DFT results

AuCoSe2 [R3m] was studied in revPBE, where its DOS within ~0.2 eV of EF equals 0.884 states/eV per atom and its average Fermi velocity equals 3.444 10⁵ m/s.

Within revPBE, FeMnF4 [Cmmm] is found to have a maximum local spin moment of 4.631 μ_B.

Within LAK, Fe2InP [P21] is found to have a DOS within ~0.2 eV of EF of 0.398 states/eV per atom, a spin polarization P close to the Fermi level of -15.45 % and a maximum local spin moment of 2.447 μ_B.

SnSi2 [I4/mmm] was studied in DFT-PBEsol, where its calculated density equals 5.138 g/cm3, its mean NN distance equals 2.670 Å, its a-axis lattice constant equals 3.334 Å and its minimum nearest-neighbour distance for Sn equals 2.980 Å.

Within DFT (r2SCAN), c-HfO2 is found to have a volume of 10.6 Å3/atom. When it is measured, the volume is 11.15 Å³/atom (diffraction).

Within DFT (LDA), Mn6CuZnN2 [P4/mmm] (remark: doubtful) is found to have a net spin moment of 0.60 μ_B/atom.

Within DFT-PBEsol, Hf2CN [P4/mmm] (-2.4% (001) biaxial strain, out-of-plane dimension fixed) is found to have a DOS within ~0.2 eV of EF of 0.211 states/eV per atom, an average Fermi velocity of 9.196 10⁵ m/s, a strain energy per atom of 33.01 meV/atom and an avg. in-plane stress (+ = tension) of -19.90 GPa.

Within DFT (r2SCAN), W7Mo [P-4m2] (+1.6% uniaxial strain along [001]) is found to have a DOS within ~0.2 eV of EF of 0.297 states/eV per atom.

TiBiLa2O6 [R3] was studied in CHGNet 0.3.0 (machine-learned potential), where its elastic stiffness constant C44 equals 17.74 GPa, its Poisson's ratio (Voigt–Reuss–Hill average) equals 0.407, its aggregate compressional wave velocity VP equals 3.870 km/s, its S-wave velocity of the polycrystalline material equals 1.532 km/s and its Debye temperature from elastic constants equals 205.3 K.

Ga2AlAs3 [P3m1] (-2.25% (0001) biaxial strain, out-of-plane dimension fixed) was studied in RPBE+D3(BJ), where its directionally averaged hole effective mass (harmonic mean) equals 0.158 m0.

Within DFT-PBE, Li2SrTaNbO7 [Cmmm] is found to have a volume of 12.2 Å3/atom.

Within vdW-DF, Ni3AgCuIn [P-6m2] (at a pressure of 2.5 GPa) is found to have a theoretical band gap of 0.00 eV.